With HSE06@PBE, we obtain for MgSSeZn (space group P3m1) a theoretical energy band gap of 2.9 eV.
Calculations on ordered Al0.25In0.75N (space group P-43m) with PBEsol yield a theoretical energy band gap of 0.4 eV.
With HSE06@PBE, we obtain for AsGePZn (space group I2_12_12_1) (uniaxial strain ε = +1% along [010]) a theoretical energy band gap of 1.2 eV.
With AM05, we obtain for the lithium lanthanum cadmium antimonide LiLaCdSb2 (space group Pmmm) a theoretical energy band gap of 0.0 eV.
Calculations on epsilon-indium(II) selenide (space group P-6m2) ((0001) biaxial strain, ε_∥ = -2.4%, ε_⊥ = 0) with r2SCAN yield a theoretical energy band gap of 1.1 eV. As measured, unstrained InSe (P-6m2) has a band gap of 1.31 eV (4 K, near-band-edge photoluminescence peak).
Calculations on trisodium thioantimonite (Na3SbS3) (space group R3c) with HSE06@PBE yield a theoretical energy band gap of 3.3 eV.
With HSE06@PBE, we obtain for B2 potassium iodide (+1.6% (110) biaxial strain) a theoretical energy band gap of 4.2 eV. Measurements on unstrained KI (B1 (NaCl-type), Fm-3m) find a band gap of 6.2 eV.
With PW91, we obtain for intermetallic PdFe (space group Pm-3m) (at p = 7.5 GPa) a theoretical energy band gap of 0.0 eV.
Calculations on SrPbTi2O6 (space group Pmm2) with HSEsol yield a theoretical energy band gap of 3.3 eV. In experiments on Pb0.5Sr0.5TiO3 (alloy), the optical gap is 3.55 eV (film).
With GFN1-xTB (tight binding), we obtain for CGe3Si2 (space group Cm) (applied [001]–[010] shear of +1.5%) (remark: doubtful: so small a gap may close between the k-points) a theoretical energy band gap of 0.0 eV.
With HSE03, we obtain for Cr2Cl3I3 (space group Amm2) a theoretical energy band gap of 1.7 eV.
Calculations on ordered Cd0.25Mg0.75O (space group Cm) (applied [010]–[001] shear of +1.8%) with revPBE yield a theoretical energy band gap of 1.9 eV.
Calculations on C3PbSi3Sn (space group Cm) with PBEsol yield a theoretical energy band gap of 0.0 eV.
Calculations on the lead hafnium titanium oxide Pb2HfTiO6 (space group I4mm) (at p = 5 GPa) with HSE03 yield a theoretical energy band gap of 3.3 eV.
Calculations on γ-trigermanium tetranitride (uniaxial strain ε = -1% along [110]) with HSE06 yield a theoretical energy band gap of 3.2 eV.
Calculations on AsGaInP (space group P3m1) (-2.4% (0001) biaxial strain) with HSE06 yield a theoretical energy band gap of 0.7 eV.
Calculations on intermetallic MnFeNi6 (space group P4/mmm) (+0.5% (001) biaxial strain) with SCAN yield a theoretical energy band gap of 0.0 eV.
With PBE, we obtain for a 2D sheet of magnesium tin bromide Mg2SnBr6 a theoretical energy band gap of 3.0 eV.
With PBEsol, we obtain for RuNi3GeSi3 (space group R3) a theoretical energy band gap of 0.0 eV.
Calculations on lanthanum monotelluride (LaTe) (space group P6_3/mmc) with SCAN yield a theoretical energy band gap of 0.0 eV. Measurements on LaTe (NaCl type, Fm-3m) find a band gap of 0 eV (a metal, no gap).
With HSE06+D3(BJ), we obtain for AsGaIn2P2 (space group P3m1) a theoretical energy band gap of 1.2 eV.
With r²SCAN+D3(BJ), we obtain for CrI2 (space group P21) (+3% biaxial strain in the (010) plane) a theoretical energy band gap of 0.8 eV.
With HSE06@PBE, we obtain for α-PbO (space group P4/nmm) (-1% biaxial strain in the (001) plane) a theoretical energy band gap of 1.9 eV. In the lab, unstrained PbO (tetragonal alpha-PbO, P4/nmm) shows a band gap of 1.9 eV (optical measurement).
Calculations on a 2D sheet of BiS6Sb3 with HSE06@PBE yield a theoretical energy band gap of 1.3 eV.